Calculations on LaLuAl2O6 in P-3m1 with PBE0@PBE yield a calculated band gap of 5.81 eV.

With GW (G0W0@PBE), we obtain for SnSiO4 in Pnc2 a calculated band gap of 4.50 eV.

Calculations on Mg4GeSnO8 in P2/m (in the Mg4HfSnO8 lattice) with LDA+U yield a calculated band gap of 2.37 eV.

Calculations on HfGeO4 in P-4m2 with HSE06@PBE yield a calculated band gap of 2.59 eV.

With HSE03, we obtain for Ge2BiGaTe5 in P3m1 a calculated band gap of 0.00 eV.

With AM05, we obtain for TiTaW6 in Pmmm ((001) biaxial strain, ε = +0.8%) a calculated band gap of 0.00 eV.

With PBE, we obtain for AlGaO3 in R32 a calculated band gap of 3.62 eV. As measured, AlGaO3 (alloy, R-3c) has a band gap of 6.45 eV (film, XPS energy-loss onset).

With PBE, we obtain for KScO2 in R-3m (+3% uniaxial strain along [1-100]) a calculated band gap of 3.59 eV.